DFT results

## orthorhombic magnesium zinc oxide MgZn<sub>3</sub>O<sub>4</sub> (Amm2), -3.6% uniaxial strain along [010]
GW (G0W0 from PBEsol) results
calculated band-gap energy: 2.5 eV
experimental value: MgZn3O4 (alloy, P63mc): band gap = 3.83 eV (film, optical absorption)

## trigonal magnesium zinc oxide MgZn<sub>5</sub>O<sub>6</sub> (P3m1), +2% biaxial strain in the (0001) plane
HSE06@PBE results
calculated band-gap energy: 2.8 eV

## Ba2PdWO6 (Fm-3m)
DFT (PBEsol) results
E<sub>form</sub>: -2.3 eV atom⁻¹

## orthorhombic Zr<sub>3</sub>N<sub>2</sub>O<sub>3</sub> (Cmc2<sub>1</sub>), +2.25% biaxial strain in the (001) plane
DFT (PBEsol) results
ΔE vs. the undeformed cell: 15.73 meV/atom
average of the two in-plane principal stresses (tension taken as positive): 7.802 GPa

## monoclinic iridium nickel silicide IrNi<sub>3</sub>Si<sub>4</sub> (Cc), +1.6% uniaxial strain along [001], other dimensions held
DFT (r2SCAN) results
electronic density of states near the Fermi level (within about 0.4 eV): 0.271 states/eV per atom
ΔE vs. the undeformed cell: 3.156 meV/atom
σ (uniaxial, tension positive): 5.050 GPa

## GaAl3N4 (P3m1), -1% biaxial strain in the (0001) plane
DFT (PBEsol) results
remark: without LO-TO splitting
ω<sub>max</sub>(Γ): 817 cm-1

## Al6InN7 (R-3m), at 6 GPa
DFT (PBEsol) results
cell volume per atom: 9 Å³/atom

## trigonal scandium indium aluminum nitride ScIn<sub>3</sub>Al<sub>2</sub>N<sub>6</sub> (P3m1), +3% uniaxial strain along [0001]
DFT (PBEsol) results
strain averaged over the two transverse directions: -0.809 %

## Sb<sub>2</sub>S<sub>3</sub> (antimony trisulfide), isolated sheet
MS2 results
E<sub>vac</sub> − E<sub>VBM</sub>: 5.9 eV

## orthorhombic intermetallic WMo (Amm2), -0.75% uniaxial strain along [010]
DFT (LDA) results
electronic density of states near the Fermi level (within about 0.2 eV): 0.548 states/eV per atom

## orthorhombic CsHClF (Ima2), -1.5% biaxial strain in the (010) plane
DFT (PBEsol) results
remark: without LO-TO splitting
ω<sub>max</sub>(Γ): 2343 cm-1

## trigonal PtTe<sub>2</sub> (platinum ditelluride) (P-3m1)
r2SCAN+rVV10 results
cell volume per atom: 25 Å³/atom
experimental value: volume = 24.43 Å³/atom (diffraction)

## rhombohedral palladium cobalt silicide Pd<sub>2</sub>Co<sub>3</sub>Si<sub>10</sub> (R-3m)
PET-OMat-S (machine-learned potential) results
arithmetic mean of the Voigt and Reuss shear moduli: 44.07 GPa
Hill Young's modulus E<sub>H</sub>: 119.3 GPa
c<sub>11</sub>: 206.0 GPa
c<sub>12</sub>: 97.84 GPa
c<sub>13</sub>: 111.3 GPa
c<sub>33</sub>: 170.0 GPa

## tetragonal ZrHfCN (P4/mmm), at 1.5 GPa
DFT (PBEsol) results
min. optical phonon freq. at Γ (imag. as negative): 188.3 cm-1

## tetragonal lanthanum scandium titanium oxide La<sub>2</sub>ScTiO<sub>6</sub> (P4/mmm), on the lattice of La2ScAlO6
DFT (PBE) results
electronic density of states near the Fermi level (within about 0.2 eV): 0.458 states/eV per atom

## monoclinic tantalum niobium selenide TaNb<sub>3</sub>Se<sub>8</sub> (P2/m), +1.5% uniaxial strain along [100], other dimensions held
DFT (PBEsol) results
electronic density of states near the Fermi level (within about 0.4 eV): 0.637 states/eV per atom